Calculations on Ge4 Li9 (#194) with PBE yield a cell parameter a of 4.475 Å, a unit-cell parameter c of 23.80 Å, a density ρ of 2.840 g/cm³, an avg. NN distance rNN of 2.604 Å, a shortest Ge nearest-neighbour distance of 2.415 Å and a longest Ge bond length in the first coordination shell of 3.169 Å. When Ge4 Li9 (Cmcm) is measured, the density is 2.62 g/cm³ (directly measured, not X-ray density). With r²SCAN, we obtain for In1 Na1 Te2 (#140) (at 1 GPa) a cell parameter a of 8.247 Å, a unit-cell parameter c of 7.182 Å, a density ρ of 5.344 g/cm³, an avg. NN distance rNN of 2.988 Å, a shortest Na nearest-neighbour distance of 3.505 Å and a longest Na bond length in the first coordination shell of 3.591 Å. As measured, In1 Na1 Te2 (I4/mcm) at ambient pressure has a = 8.33, c = 7.27 Å. Calculations on spinel MgTi₂O₄ (at 10 GPa) with r²SCAN yield a cell parameter a of 8.328 Å, a density ρ of 4.233 g/cm³, an avg. NN distance rNN of 1.940 Å, a shortest Ti nearest-neighbour distance of 2.023 Å, a longest Ti bond length in the first coordination shell of 2.023 Å and a relative change in volume ΔV/V0 of -4.692 %. Measurements on MgTi2O4 (spinel, Fd-3m) at ambient pressure find a = 8.474 Å (normal spinel) and a density of 4.05 g/cm³ (pycnometry). Calculations on hexagonal graphite (carbon) with rev-vdW-DF2 yield a cell parameter a of 2.465 Å, a unit-cell parameter c of 6.603 Å, a density ρ of 2.296 g/cm³, an avg. NN distance rNN of 1.423 Å and a min. NN distance for C of 1.423 Å. Experiment gives C (P63/mmc) a = 2.461, c = 6.708 Å (graphite) and a density of 2.3 g/cm³ (pyrolytic graphite). With PBEsol, we obtain for lanthanum aluminium oxide (#148) (at 4.5 GPa) a cell parameter a of 5.257 Å, a unit-cell parameter c of 14.97 Å, a density ρ of 5.945 g/cm³, an avg. NN distance rNN of 1.982 Å and an average nearest-neighbor distance at the 3-coordinate La site of 2.274 Å. As measured, LaAlO3 (rhombohedral perovskite, R-3c) at ambient pressure has a density of 6.51 g/cm³. Calculations on Y5Sb3 (P63/mcm) (+2% uniaxial strain along [1-100]) with PBEsol yield a cell parameter a of 8.996 Å, a unit-cell parameter c of 6.212 Å, a density ρ of 6.263 g/cm³, an avg. NN distance rNN of 3.050 Å, a shortest Y nearest-neighbour distance of 3.020 Å and a longest Y bond length in the first coordination shell of 3.913 Å. In the lab, unstrained Y5Sb3 (P63/mcm) shows a = 8.889, c = 6.326 Å (powder X-ray diffraction). Calculations on 2H-copper indium oxide with PBEsol yield a cell parameter a of 3.300 Å, a unit-cell parameter c of 11.58 Å, a density ρ of 6.399 g/cm³ and an avg. NN distance rNN of 1.922 Å. With PBEsol, we obtain for Heusler TiCo₂Sn a cell parameter a of 6.004 Å, a density ρ of 8.731 g/cm³, an avg. NN distance rNN of 2.600 Å, a shortest Sn nearest-neighbour distance of 2.600 Å and a longest Sn bond length in the first coordination shell of 2.600 Å. In experiments on it, a = 6.06 Å (diffraction) and the density is 8.49 g/cm³ (AlCu2Mn type, X-ray density). With PBE, we obtain for TaV2MoSe6 (R3) (+0.75% biaxial strain in the (0001) plane) (remark: doubtful) a cell parameter a of 6.385 Å, a unit-cell parameter c of 17.46 Å, a density ρ of 6.891 g/cm³, an avg. NN distance rNN of 2.553 Å, a shortest V nearest-neighbour distance of 2.538 Å and a longest V bond length in the first coordination shell of 2.877 Å. With PBEsol, we obtain for α-trigermanium tetranitride (at 16 GPa) a cell parameter a of 8.007 Å, a unit-cell parameter c of 5.791 Å, a density ρ of 5.659 g/cm³, an avg. NN distance rNN of 1.795 Å, a shortest N nearest-neighbour distance of 1.790 Å and a longest N bond length in the first coordination shell of 1.814 Å. Experiment gives Ge3N4 (α, P31c) at ambient pressure a = 8.202, c = 5.941 Å and a density of 5.25 g/cm³. Calculations on C3 Ge1 Pb4 (#115) (ε_biax = -2% in the (001) plane) with r²SCAN yield a cell parameter a of 3.799 Å, a unit-cell parameter c of 11.87 Å, a density ρ of 9.086 g/cm³, an avg. NN distance rNN of 2.366 Å, a shortest Ge nearest-neighbour distance of 2.714 Å and a longest Ge bond length in the first coordination shell of 2.714 Å. With PBEsol, we obtain for Cd1 O4 Sn1 Zn1 (#26) a cell parameter a of 3.149 Å, a unit cell dimension b of 5.312 Å, a unit-cell parameter c of 9.981 Å, a density ρ of 7.171 g/cm³ and an avg. NN distance rNN of 2.067 Å. With r²SCAN, we obtain for Ta3WC4 (C2/m) (C2/m order with 46% unlike pairs) a cell parameter a of 10.91 Å, a unit cell dimension b of 6.317 Å, a unit-cell parameter c of 5.430 Å, a density ρ of 14.60 g/cm³, an avg. NN distance rNN of 2.181 Å and an angle β between the conventional lattice vectors a and c of 109.7 °. Calculations on ordered Sn₀.₂Si₀.₈C (#156) (ε_biax = +0.75% in the (0001) plane) with PBEsol yield a cell parameter a of 3.199 Å, a unit-cell parameter c of 13.03 Å, a density ρ of 4.184 g/cm³, an avg. NN distance rNN of 1.904 Å, a shortest Si nearest-neighbour distance of 1.846 Å and a longest Si bond length in the first coordination shell of 1.945 Å. Calculations on Ga3AlO6 (Cm) (-1.6% biaxial strain in the (100) plane) with PBE yield a cell parameter a of 12.58 Å, a unit cell dimension b of 3.007 Å, a unit-cell parameter c of 5.734 Å, a density ρ of 5.215 g/cm³, an avg. NN distance rNN of 1.845 Å and a shortest Ga nearest-neighbour distance of 1.835 Å. Calculations on NbMo3C2N2 (P3m1) (+0.8% uniaxial strain along [11-20]) with PBEsol yield a cell parameter a of 2.891 Å, a unit-cell parameter c of 11.34 Å, a density ρ of 8.708 g/cm³, an avg. NN distance rNN of 2.169 Å, a shortest C nearest-neighbour distance of 2.146 Å and a longest C bond length in the first coordination shell of 2.238 Å. Calculations on Si6GeSn5 (P3m1) (-1% biaxial strain in the (0001) plane) with PBE yield a cell parameter a of 4.173 Å, a unit-cell parameter c of 20.99 Å, a density ρ of 4.377 g/cm³, an avg. NN distance rNN of 2.493 Å, a shortest Sn nearest-neighbour distance of 2.584 Å and a longest Sn bond length in the first coordination shell of 2.862 Å. With PBE, we obtain for PdAu3 (C2/m) (+1.6% biaxial strain in the (100) plane) a cell parameter a of 9.399 Å, a unit cell dimension b of 3.013 Å, a unit-cell parameter c of 10.07 Å, a density ρ of 16.57 g/cm³, an avg. NN distance rNN of 2.850 Å and a shortest Pd nearest-neighbour distance of 2.849 Å. With PBEsol, we obtain for Cs1 Ga1 Te2 (#15) a cell parameter a of 11.83 Å, a unit cell dimension b of 11.83 Å, a unit-cell parameter c of 17.85 Å, a density ρ of 4.936 g/cm³, an avg. NN distance rNN of 2.921 Å and an angle β between the conventional lattice vectors a and c of 99.53 °. With PBE+U, we obtain for Cr1 F1 O3 V1 (#63) a cell parameter a of 6.280 Å, a unit cell dimension b of 6.692 Å and a unit-cell parameter c of 12.28 Å. Calculations on ordered In₀.₅Ga₀.₅P₀.₇₅As₀.₂₅ (#160) (+3% [0001] uniaxial strain) with r²SCAN yield a cell parameter a of 4.022 Å, a unit-cell parameter c of 41.12 Å, a density ρ of 4.644 g/cm³, an avg. NN distance rNN of 2.464 Å, a shortest In nearest-neighbour distance of 2.522 Å and a longest In bond length in the first coordination shell of 2.667 Å. With r²SCAN, we obtain for BaAgBi (P63/mmc) (at 1.5 GPa) a cell parameter a of 4.945 Å, a unit-cell parameter c of 9.121 Å, a density ρ of 7.811 g/cm³, an avg. NN distance rNN of 3.121 Å, a shortest Bi nearest-neighbour distance of 2.855 Å and a longest Bi bond length in the first coordination shell of 2.855 Å. As measured, BaAgBi (P63/mmc) at ambient pressure has a = 4.942, c = 9.125 Å (293 K, diffraction). With PBE, we obtain for lonsdaleite germanium a cell parameter a of 4.065 Å, a unit-cell parameter c of 6.696 Å, a density ρ of 5.033 g/cm³, an avg. NN distance rNN of 2.493 Å and a min. NN distance for Ge of 2.493 Å. In experiments on Ge (P63/mmc), a = 3.986, c = 6.577 Å (nanostructure, synchrotron X-ray diffraction). In experiments on Ge (diamond cubic, Fd-3m), the density is 5.323 g/cm³ (293 K). With PBE, we obtain for Ca1 Mn1 Si1 (#129) (-0.75% [001] uniaxial strain) a cell parameter a of 3.946 Å, a unit-cell parameter c of 7.682 Å, a density ρ of 3.418 g/cm³, an avg. NN distance rNN of 2.603 Å, a shortest Mn nearest-neighbour distance of 2.397 Å and a longest Mn bond length in the first coordination shell of 2.397 Å. In experiments on unstrained Ca1 Mn1 Si1 (P4/nmm), a = 4.172, c = 7.121 Å (powder, neutron diffraction at low temperature). Calculations on Na2 O1 Sb2 Ti2 (#139) (ε_biax = +3.6% in the (110) plane) with PBE yield a cell parameter a of 4.170 Å, a unit-cell parameter c of 17.46 Å, a density ρ of 4.396 g/cm³, an avg. NN distance rNN of 2.608 Å, a shortest Sb nearest-neighbour distance of 2.923 Å and a longest Sb bond length in the first coordination shell of 3.665 Å. In the lab, unstrained Na2 O1 Sb2 Ti2 (anti-K2NiF4 type, I4/mmm) shows a = 4.144, c = 16.561 Å. With PBEsol, we obtain for C3 Ge1 Sn1 V3 (#25) a cell parameter a of 3.315 Å, a unit cell dimension b of 6.759 Å, a unit-cell parameter c of 5.098 Å, a density ρ of 5.527 g/cm³, an avg. NN distance rNN of 2.018 Å and a shortest C nearest-neighbour distance of 1.915 Å. Calculations on Ag2 Cl6 Re1 (#148) (ε_biax = -2.4% in the (0001) plane) with rev-vdW-DF2 yield a cell parameter a of 6.353 Å, a unit-cell parameter c of 17.16 Å, a density ρ of 5.106 g/cm³, an avg. NN distance rNN of 2.405 Å, a shortest Re nearest-neighbour distance of 2.366 Å and a longest Re bond length in the first coordination shell of 2.366 Å. In the lab, unstrained Ag2 Cl6 Re1 (R-3) shows a = 6.573, c = 16.731 Å (293 K, diffraction). With rVV10, we obtain for Se4 Ta3 Te4 W1 (#156) (+0.5% [0001] uniaxial strain) a cell parameter a of 3.571 Å, a unit-cell parameter c of 27.45 Å, a density ρ of 8.505 g/cm³, an avg. NN distance rNN of 2.706 Å, a shortest Ta nearest-neighbour distance of 2.626 Å and a longest Ta bond length in the first coordination shell of 2.830 Å. With PBE, we obtain for Al1 Mn1 Zr1 (#38) a cell parameter a of 8.438 Å, a unit cell dimension b of 5.242 Å and a unit-cell parameter c of 8.861 Å. Calculations on Co3 Ga1 Ge1 Mn3 (#99) (+1% [001] uniaxial strain) with PBEsol yield a cell parameter a of 3.795 Å, a unit-cell parameter c of 6.346 Å, a density ρ of 8.792 g/cm³, an avg. NN distance rNN of 2.435 Å, a shortest Co nearest-neighbour distance of 2.417 Å and a longest Co bond length in the first coordination shell of 2.686 Å. With PBE, we obtain for CuAu-I ordered In₀.₅Ga₀.₅As (#115) (ε_biax = -0.75% in the (001) plane) a cell parameter a of 4.187 Å, a unit-cell parameter c of 6.029 Å, a density ρ of 5.252 g/cm³, an avg. NN distance rNN of 2.550 Å, a shortest In nearest-neighbour distance of 2.645 Å and a longest In bond length in the first coordination shell of 2.645 Å. With PBE, we obtain for ordered Si₁.₅Ge₀.₅C (#119) a cell parameter a of 3.282 Å, a unit-cell parameter c of 14.92 Å, a density ρ of 3.739 g/cm³ and an avg. NN distance rNN of 2.002 Å.